Computed values

HSE06+BSE predicts that orthorhombic Mg$_2$InPN$_4$ (space group Pmn2$_1$, No. 31) has a refractive index n at 589 nm with electron-hole interaction of 2.283.
G0W0+BSE predicts that MgAlGaO4 (space group Imma) has a refractive index n at 589 nm with electron-hole interaction of 1.809.
HSE06+BSE predicts that Ca3MgF8 (space group Immm) has a refractive index n at 589 nm with electron-hole interaction of 1.460.
G0W0+BSE predicts that MgZn3C4N8 (space group R-3m) has a refractive index n at 589 nm with electron-hole interaction of 2.023.
HSE06+BSE gives perovskite lanthanum indium oxide a refractive index n at 589 nm with electron-hole interaction of 2.178.
HSE06+BSE gives tetragonal magnesium zirconium trioxide (space group I4/mcm, No. 140) a refractive index n at 589 nm with electron-hole interaction of 2.193.
HSE06+BSE predicts that rhombohedral SbAlO$_3$ (space group R3m, No. 160) has a refractive index n at 589 nm with electron-hole interaction of 2.390.
HSE06+BSE gives rhombohedral barium lanthanum yttrium oxide (Ba$_3$La$_2$Y$_2$O$_9$) (space group R3, No. 146) a refractive index n at 589 nm with electron-hole interaction of 2.073.
HSE06+BSE gives HfZrO4 (space group P4/nbm) a refractive index n at 589 nm with electron-hole interaction of 2.325.
HSE06+BSE gives gamma-H$_4$NI a refractive index n at 589 nm with electron-hole interaction of 2.003. Experiment gives H4NI (Fm-3m) a refractive index of 1.703 (at 589 nm, 293 K).
HSE06+BSE predicts that GaSiGe2C3N (space group Pm) has a refractive index n at 589 nm with electron-hole interaction of 2.768.
HSE06+BSE gives monoclinic magnesium hafnium oxide (Mg$_2$HfO$_4$) (space group C2/m, No. 12) a refractive index n at 589 nm with electron-hole interaction of 1.911.
HSE06+BSE gives orthorhombic Cs$_2$MgBr$_3$Cl (space group Immm, No. 71) a refractive index n at 589 nm with electron-hole interaction of 1.885.
HSE06+BSE predicts that cubic barium yttrium oxide (space group Fd$\bar{3}$m, No. 227) has a refractive index n at 589 nm with electron-hole interaction of 2.030.
HSE06+BSE predicts that Ba3Y4O9 (space group R3) has a refractive index n at 589 nm with electron-hole interaction of 2.086.
HSE06+BSE gives trigonal Mg$_5$CdSSe$_5$ (space group P31m, No. 157) a refractive index n at 589 nm with electron-hole interaction of 2.420.
G0W0+BSE predicts that MgZnGa2Al2O8 (space group Imm2) has a refractive index n at 589 nm with electron-hole interaction of 1.837.
G0W0+BSE predicts that CdSnSCl2 (space group Cmcm) has a refractive index n at 589 nm with electron-hole interaction of 2.445.
HSE06+BSE gives monoclinic GaSi$_3$C$_3$N (space group Pm, No. 6) a refractive index n at 589 nm with electron-hole interaction of 2.655.
HSE06+BSE predicts that LaAlGeO5 (space group C2/c) has a refractive index n at 589 nm with electron-hole interaction of 1.974.
HSE06+BSE predicts that orthorhombic ordered Al$_{0.5}$In$_{0.5}$S (space group Pmn2$_1$, No. 31) has a refractive index n at 589 nm with electron-hole interaction of 3.239.
HSE06+BSE gives Ruddlesden-Popper distrontium stannate (space group I4/mmm, No. 139) a refractive index n at 589 nm with electron-hole interaction of 2.036.
HSE06+BSE gives rhombohedral lanthanum scandium oxide (space group R$\bar{3}$c, No. 167) a refractive index n at 589 nm with electron-hole interaction of 2.200. When LaScO3 (Pnma) is measured, the refractive index is 2.15 (film, ellipsometry at 400 nm).
HSE06+BSE predicts that tetragonal Hf$_2$SiGeO$_8$ (space group I$\bar{4}$m2, No. 119) has a refractive index n at 589 nm with electron-hole interaction of 2.010.
HSE06+BSE predicts that monoclinic Al$_3$GaGe$_2$O$_{10}$ (space group Cm, No. 8) has a refractive index n at 589 nm with electron-hole interaction of 1.875.
HSE06+BSE predicts that ScAl4N5 (space group Imm2) has a refractive index n at 589 nm with electron-hole interaction of 2.321. In the lab, Al0.8Sc0.2N (wurtzite, P63mc) shows a refractive index of 2.124 (film, at 1550 nm, in the basal plane, prism coupling).
G0W0+BSE predicts that monoclinic Mg$_2$SnGe$_2$O$_8$ (space group C2/m, No. 12) has a refractive index n at 589 nm with electron-hole interaction of 1.845.
HSE06+BSE predicts that monoclinic barium lead zirconium oxide (BaPb$_2$Zr$_3$O$_9$) (space group C2, No. 5) has a refractive index n at 589 nm with electron-hole interaction of 2.453.
HSE06+BSE predicts that tetragonal ordered Hf$_{0.25}$Zr$_{0.75}$O$_2$ (space group P422, No. 89) has a refractive index n at 589 nm with electron-hole interaction of 2.350.